| compound | symmetry | theory | remark | result | measured |
|---|---|---|---|---|---|
| AlSb | F-43m | MS2 | without LO-TO splitting | highest Γ-point phonon frequency 323 cm-1 | highest zone-centre phonon = 319 cm⁻¹ (infrared reststrahlen reflectivity) |
| rock-salt VN | Fm-3m | PBE0 | in its own antiferromagnetic order | magnetic moment per atom 0.00 μB per atom | - |
| FeBr2 | P-3m1 | r²SCAN0 | - | spin magnetic moment of Fe 3.69 Bohr magnetons | ordered moment = 4.2 μB (for Fe, 4.2 K) |
| Bi2O2Se | I4/mmm | PBEsol | - | cell volume per atom 18.2 Å^3/atom | volume = 18.49 Å³/atom (diffraction) |
| Pr2Te4O11 | C2/c | LAK | - | cell volume per atom 16.2 Å^3/atom | volume = 15.30 Å³/atom (diffraction) |
| Cr3B4 | Immm | SCAN | - | cell volume per atom 8.2 Å^3/atom | volume = 8.20 Å³/atom (diffraction) |
| Ag7AsS6 | P213 | r²SCAN+D4 | - | length of lattice vector a 10.436 Å | a = 10.475 Å (diffraction) |
| TiAu2 | I4/mmm | vdW-DF-cx | in its own antiferromagnetic order | magnetic moment per atom 0.00 μB per atom | - |
| RbBiGeS4 | P21/c | LAK | - | cell volume per atom 29.3 Å^3/atom | volume = 27.41 Å³/atom (153 K, diffraction) |
| CsAg5Te3 | P42/mnm | optB86b-vdW | - | E_form -0.27 eV atom⁻¹ | - |
| C40 TaSi2 | P6422 | rVV10 | - | length of lattice vector a 4.829 Å; lattice parameter c 6.621 Å | a = 4.773, c = 6.552 Å (CrSi2 type) |
| CsCl-type TlBr | Pm-3m | r²SCAN0 | - | T_D 124 K | Debye temperature = 114.5 K (CsCl type, single crystal, 300 K, from elastic constants, Hill average of single-crystal constants, ultrasonic pulse) |
| TlGaTe2 | I4/mcm | revPBE | - | length of lattice vector a 8.838 Å; lattice parameter c 7.022 Å | a = 8.429, c = 6.865 Å (diffraction) |
| δ-MoN | P63mc | MS2 | - | magnetic moment per atom 0.00 μB per atom | - |
| klockmannite CuSe | P63/mmc | PBE0 | - | length of lattice vector a 4.019 Å; lattice parameter c 17.378 Å | a = 3.94, c = 17.25 Å (covellite type (B18)) |
| NaI | Fm-3m | PBE+D3 | - | cell volume per atom 32.1 Å^3/atom | volume = 33.90 Å³/atom (diffraction) |
| Ba3Er2P4S16 | Pbcn | revPBE | - | cell volume per atom 27.1 Å^3/atom | volume = 24.56 Å³/atom (293 K, diffraction) |
| PbB4O7 | Pmn21 | rVV10 | - | cell volume per atom 8.8 Å^3/atom | volume = 8.58 Å³/atom (293 K, diffraction) |
| MgGa2S4 | C2/c | PBE0 | - | ε_∞ 4.93 | - |
| Li2TiGeO5 | P4/nmm | PBE0 | - | ε_∞ 3.27 | - |
| CuCd(SeO3)2 | P21/c | optB88-vdW | - | E_form -0.96 eV atom⁻¹ | - |
| magnesite (MgCO3) | R-3c | r²SCAN+D3 | - | second-order elastic constant C33 164 GPa; second-order elastic constant C44 61.7 GPa; second-order elastic constant C66 98.9 GPa | C33 = 156 GPa (ultrasonic), C44 = 54.8 GPa (magnesite, 298 K), C66 = 93 GPa (Brillouin scattering) |
| Sb2O5 | C2/c | BLYP | - | cell volume per atom 12.6 Å^3/atom | volume = 11.37 Å³/atom (diffraction) |
| HgIn2Te4 | I-42m | HSE06 | - | cell volume per atom 35.9 Å^3/atom | HgIn2Te4 (I-4): volume = 33.81 Å³/atom (diffraction) |
| delafossite CuFeO2 | - | r²SCAN | - | cell volume per atom 11.3 Å^3/atom | volume = 11.41 Å³/atom (diffraction) |
| α-As | - | rev-vdW-DF2 | - | second-order elastic constant C33 39.0 GPa; second-order elastic constant C44 39.0 GPa; second-order elastic constant C66 44.0 GPa | C33 = 58.7 GPa (single crystal, ultrasonic pulse echo), C44 = 22.6 GPa (α-As), C66 = 50 GPa (single crystal, ultrasonic pulse echo) |
| K3B6O10Cl | R3m | BEEF-vdW | - | E_form -2.38 eV atom⁻¹ | - |
| roquesite (CuInS2) | - | revPBE+D3 | - | E_form -0.46 eV atom⁻¹ | formation enthalpy = -221.7 kJ/mol |
| hexagonal InGaO3 | P63/mmc | vdW-DF-cx | - | E_form -1.82 eV atom⁻¹ | - |
| TbMnO3 | Pnma | PBE | the highest of several in any direction | zone-centre longitudinal optic mode frequency 656 cm-1 | - |
| AuSe | C2/m | revPBE | it relaxed far from the starting structure | length of lattice vector a 15.246 Å; cell length b 3.764 Å; lattice parameter c 6.495 Å; lattice angle β 94.25 deg | a = 8.363 Å (powder X-ray diffraction, on the paper's own axes) |
| CoPS3 | C2/m | r²SCAN0 | - | computed min. direct gap 4.19 eV | - |